Simulation summary

With mBEEF, we obtain for the CuNiCoTi(110) surface (space group No. 99) (4.2 Å thick layer) (remark: doubtful) a largest atomic spin magnetic moment of 1.367 Bohr magnetons.
With LDA, we obtain for the AlRu2Nb(110) surface (space group No. 123) (6.5 Å thick layer) (remark: doubtful: it includes the strain energy of another functional's geometry) an E_surf of 2.82 J/m².
With PBEsol, we obtain for a Rh-on-Hf substitution in tetragonal hafnium(IV) oxide (1/8 substitution) a substitution energy of 9.90 eV.
Calculations on the IrMo(110) surface (space group No. 123) (5.8 Å thick layer) with LDA yield an E_vac − E_F of 4.99 eV.
With PET-OMat-S+D3(BJ) (machine-learned potential), we obtain for SnPt3S4Se4 (space group Cm) a compression modulus of 47 GPa.
With r²SCAN, we obtain for the Al2Ti6C(111) surface (space group No. 225) (18.9 Å thick layer) (remark: doubtful: it includes the strain energy of another functional's geometry) an E_surf of 1.88 J/m².
With r²SCAN, we obtain for CuY2S2Te2O14 (space group No. 2) a magnetic moment of 0.05 Bohr magnetons per atom.
With LDA, we obtain for a sheet of PtSn2Se6 (space group No. 148) (1 ML) an electron affinity χ of 4.84 eV.
With PBEsol, we obtain for the CoTiP(010) surface (space group No. 62) (3.5 Å thick layer) an E_surf of 2.78 J/m².
With MACE-MPA-0 (machine-learned potential), we obtain for RhCoAs2P2 (space group No. 7) a G_H of 84.79 GPa, a modulus of elasticity (Hill average) of 216.5 GPa, a highest phonon frequency at q = 0 for the cell used in the calculation of 402.8 cm⁻¹, an excess enthalpy over a mechanical mixture of P21/c RhAsP and P21/c CoAsP of 19.45 meV/atom, a VRH Poisson's ratio of 0.277 and a longitudinal acoustic velocity (polycrystalline average) of 6.408 km/s.
With PBEsol+D3(BJ), we obtain for the Rb4SSe(11-20) surface (space group No. 166) (8.3 Å thick layer) a calculated bandgap energy of 1.51 eV.
Calculations on SnVSe4 (space group No. 2) with r²SCAN yield a calculated bandgap energy of 0.00 eV.
With r2SCAN+rVV10, we obtain for Ni substituting for Pd (site 2 of 4) in LaY2Pd9 (space group P4/mmm) (1 in 18) (remark: doubtful) a net μ_spin per cell of 0.825 Bohr magnetons and a largest atomic spin magnetic moment of 0.713 Bohr magnetons.
With r2SCAN+rVV10, we obtain for a neutral missing Mg atom (next to 10 Ga and 2 Mg) in Ga13Mg3 (space group No. 38) (32-atom simulation cell) (remark: doubtful) a density of states within about 0.4 eV of the Fermi energy of 0.383 states/eV per atom.
Calculations on the InAuMg(110) surface (space group No. 216) (6.8 Å thick layer) with r²SCAN yield an average nearest-neighbour interatomic distance of 2.748 Å, a film thickness t from the outermost nuclear positions of 4.792 Å and a minimum interatomic distance of 2.696 Å.
Calculations on a P-on-S substitution (site 1 of 2) in AsS (arsenic(II) sulfide) (space group No. 19) (1/16 substitution) with HISS yield a calculated width of the largest electronic gap close to E_F of 1.692 eV, a calculated electronic gap between occupied and empty levels of 1.692 eV, a net μ_spin per cell of 1 Bohr magnetons and a largest atomic spin magnetic moment of 0.462 Bohr magnetons. Experiment gives undoped AsS (P21/c) a band gap of 2.4 eV (single crystal, photoconductivity threshold).
With revTPSS, we obtain for a Rh-on-Cu substitution in stannite CZGeS (1/8 substitution) a net μ_spin per cell of 2 Bohr magnetons and a largest atomic spin magnetic moment of 1.112 Bohr magnetons.
With r²SCAN, we obtain for Hg2CdZn3O6 (space group No. 8) a m_e* of 0.24 m0.
With r²SCAN, we obtain for an Ag-on-Mg substitution in Pt5MgP (space group No. 123) (1/4 substitution) a substitution energy of 3.06 eV.
With PET-MAD-S 1.6 (machine-learned potential), we obtain for Ta2NbRu3 (space group P4/mmm) a G_H of 48.54 GPa, a modulus of elasticity (Hill average) of 134.4 GPa, an elastic constant C11 of 298.6 GPa, an elastic constant C12 of 134.8 GPa, an elastic constant C13 of 164.2 GPa and an elastic constant C33 of 233.0 GPa.
Calculations on a neutral missing Nb atom (site 1 of 2) in VNb2HfN4 (space group No. 156) (32-atom simulation cell) with LDA yield a density of states within about 0.4 eV of the Fermi energy of 0.391 states/eV per atom.
With PET-OMat-S (machine-learned potential), we obtain for a neutral missing Ti atom (site 2 of 2) in ZnTi3O (space group No. 63) (30-atom supercell, elemental reference states) an E_form of 2.00 eV.
With r²SCAN, we obtain for the Au4Y2Mg3(10-10) surface (space group No. 164) (4.1 Å thick layer) an E_vac − E_F of 3.10 eV.
Calculations on the PbCa2Br6(10-10) surface (space group No. 162) (18.9 Å thick layer) with LDA yield a valence band maximum below the vacuum level of 6.62 eV.
Calculations on Hg3TeSe2 (space group Cmc21) with PBEsol yield a θ_D from elastic constants of 140.1 K.
Calculations on Bi6Sb4SeS (space group C2/m) with PET-OMat-S (machine-learned potential) yield a compression modulus of 55 GPa.
With r²SCAN, we obtain for Na at a substitutional site (site 1 of 2) in 4H-metallic silver (1/36 substitution) a density of states within about 0.4 eV of the Fermi energy of 0.265 states/eV per atom.
Calculations on CoTeBr (space group No. 12) with optPBE-vdW (remark: doubtful) yield a m_h* (harmonic average over directions) of 1.883 m0.
Calculations on the Ga3N2P(11-20) surface (space group No. 156) (8.5 Å thick layer) with HSE12 yield a valence band maximum below the vacuum level of 5.44 eV.
Calculations on a sheet of CrSCl (chromium thiochloride) (space group No. 156) (3-layer) with HISS (remark: doubtful) yield a valence band maximum below the vacuum level of 8.47 eV.
With HSEsol, we obtain for a neutral missing S atom in Y2SiS (space group No. 141) (32-atom simulation cell) a density of states within about 0.4 eV of the Fermi energy of 0.219 states/eV per atom.
Calculations on the Nb4GeC2Sb(11-20) surface (space group No. 187) (4.9 Å thick layer) with PBEsol yield an E_surf of 2.25 J/m².